First-principles data

permingeatite (Cu₃SbSe₄); r2SCAN; N(E) within ~0.2 eV of EF 0.253 states/eV per atom
cubic lead hafnium oxide; PBE; V/N 14.2 Å^3/atom; vs experiment: PbHfO3 (Pbam): volume = 14.10 Å³/atom (100 K, diffraction)
Co₆ZrGe₆ (space group P6/mmm), (112̄0) in-plane biaxial strain of -0.8%; PBE+SOC; N(E) within ~0.4 eV of EF 0.666 states/eV per atom
Be₂KBO₃F₂ (space group R3̄c), uniaxial strain ε = +2.4% along [0001]; PET-OMat-S (machine-learned potential); strain energy Es 0.625 meV/atom; axial stress under uniaxial loading (tensile positive) 0.685 GPa